Computed values

* CoP3 (space group Im-3): PBE+D3 ΔEf -0.6 eV/atom [experiment: formation enthalpy = -0.53 eV/atom (298 K)]
* 1T-ZrS2: revPBE (remark: it relaxed far from the starting structure) mean atomic volume 34 Å³ per atom
* γ-TiAl (space group P4/mmm): r2SCAN0 unit cell dimension a 2.817 Å, cell parameter along the c axis 4.107 Å [experiment: TiAl (tetragonal P4/mmm): a = 2.826, c = 4.074 Å (phase in multiphase Dy-doped Ti-Al alloy, XRD Rietveld refinement)]
* chlorargyrite (AgCl): PBE mean atomic volume 22 Å³ per atom [experiment: volume = 21.33 Å³/atom (diffraction)]
* seligmannite CuPbAsS3: r2SCAN atomisation energy per atom 3.48 eV/atom
* EuF3 (space group Pnma): PBE mean atomic volume 13 Å³ per atom [experiment: volume = 12.74 Å³/atom (diffraction)]
* Cs2SO4 (space group Pnma): PBEsol mean atomic volume 20 Å³ per atom [experiment: volume = 20.00 Å³/atom (diffraction)]
* MoNa3O4Cl (space group P4/nmm): optB88-vdW unit cell dimension a 7.484 Å, cell parameter along the c axis 5.318 Å [experiment: a = 7.494, c = 5.341 Å (296 K, diffraction)]
* CdSiP2 chalcopyrite: B3LYP ΔEf -0.3 eV/atom [experiment: formation enthalpy = -108.8 kJ/mol]
* DyNiSb (space group F-43m): optB86b-vdW unit cell dimension a 6.304 Å [experiment: a = 6.298 Å (MgAgAs type (half-Heusler))]
* CdSb (space group Pbca): r2SCAN+D3 total (electronic + ionic) dielectric constant 29 [experiment: static permittivity = 16.4]
* AlB2-type VB2: HSEsol mean atomic volume 8 Å³ per atom [experiment: volume = 7.93 Å³/atom (295 K, diffraction)]